According to GGA-PBEsol, CoAl6 (110) in #63 (spin-paired calculation) has a surface formation energy of 1.1 J/m². At the r2SCAN+rVV10 level, Hf3Se2 in #139 shows a D_calc of 10.91 g/cm3, a formation energy with respect to competing phases of 39 meV/atom, an atomisation energy per atom of 6.18 eV atom⁻¹ and a D(EF) of 0.30 per eV per atom. According to r²SCAN, MgGa2SnN4 in #121 has a net magnetic moment μ of 0.0 μB/atom. According to Boltzmann equation in the hybrid HSE06, TlNbTeO6 in #46 (temperature: 300) has a mean relative phonon linewidth at room temperature (BTE, HSE06) of 15.11 %. At the r2SCAN+rVV10 level, Bi5Se8 in F-43m shows a D_calc of 6.49 g/cm3, a formation energy with respect to competing phases of 115 meV/atom, an atomisation energy per atom of 2.95 eV atom⁻¹ and a D(EF) of 0.60 per eV per atom. At the r²SCAN level, Cs2Te3 in #36 shows a G of 6 GPa and a Young's modulus of 16 GPa. At the r²SCAN level, Sr4Zr3O10 in Fmm2 shows an optical permittivity ε_opt of 4.04, a frequency of the lowest-lying optic mode at the zone centre of -25 cm⁻¹ and a wavenumber of the highest vibrational mode at the Brillouin zone center with TO–LO splitting of 756 cm⁻¹. According to r²SCAN, SrAg2Ga in #62 has a degree of current spin polarization (negative when minority-spin dominated) of 0.00 %, a lowest intraband plasma frequency over all polarization directions of 1.76 eV, a free-carrier plasma frequency along the direction where it is highest of 3.45 eV, a resistivity × mean free path (ρλ) of 34.4 10⁻¹⁶ Ω m², a best-axis resistivity scaling figure of merit ρ0 × λ of 21.5 10⁻¹⁶ Ω m² and a resistivity times electron mean free path along the axis where the product is largest of 61.7 10⁻¹⁶ Ω m². According to HSE, chalcopyrite copper aluminum disulfide has a calculated Eg^dir of 3.17 eV. Measurements on it find a band gap of 3.49 eV (300 K, optical). At the the Bethe-Salpeter equation (on r2SCAN's bands) level, TiSn2O4 in #135 shows an Eb^BSE (lowest singlet exciton) of 0.252 eV, an energy of the first bright exciton relative to the lowest singlet exciton of 0.000 meV, an energy spacing from the lowest singlet exciton (S1) to the first nondark one of 0.000 meV, a total oscillator strength density of the lowest-lying bright exciton of 0.13 per nm³, an oscillator strength of the first bright exciton along its strongest polarization direction of 0.2 per nm³ and a singlet–triplet energy gap ΔEST of 6.1 meV. At the r²SCAN level, Sc2BiSe in R-3m shows a mean imaginary relative permittivity ε″ due to interband transitions in the 800–2500 nm range of 13.6, a volume-normalized absorption cross-section of a small spherical particle in water, averaged over λ = 700–1350 nm of 8.8 μm² per μm³ and a volume-normalized absorption cross-section of a small spherical particle in water, averaged over λ = 400–700 nm of 15.4 μm² per μm³. At the r²SCAN level, Zr6C5 (10-1) in #12 shows a work function Φ of 3.4 eV. According to r2SCANh, Ca3Bi2Te6 in R-3m has a net magnetic moment μ of 0.0 μB/atom. According to r2SCAN with the coupling to phonons, niobium germanium carbide MAX phase has a Sommerfeld coefficient γ (r2SCAN, SOC-corrected where applicable) of 4.19 mJ/(mol K²). According to Boltzmann equation in r2SCAN, with Ba's mass set to 87.6, barium calcium tungstate in #87 (temperature: 300, mass of: Ba, mass: 87.6) has an orientation-averaged phonon thermal conductivity at room temperature from the Boltzmann transport equation using r²SCAN and a modified mass for one element of 1.67 W m-1 K-1, a lattice thermal conductivity along the most conductive direction at room temperature (BTE, r2SCAN, atomic mass of one element changed) of 1.70 W m-1 K-1, a κ_lat along the lowest-conductivity axis (T = 300 K, BTE, r²SCAN, mass of one atomic species changed) of 1.65 W m-1 K-1, a ratio of maximum to minimum directional lattice thermal conductivity at room temperature from the Boltzmann transport equation with r2SCAN and an altered atomic mass for one element of 1.03, a direction-averaged κL at room temperature without isotope scattering (r2SCAN phonon BTE, modified atomic mass for one element) of 1.68 W m-1 K-1 and a mean phonon Γ/ω at room temperature (r2SCAN BTE, atomic mass of one species altered) of 5.04 %. At the r2SCAN+rVV10 level, Ag2CdSiSe3S in Cm shows a G of 14 GPa and a Young's modulus of 38 GPa.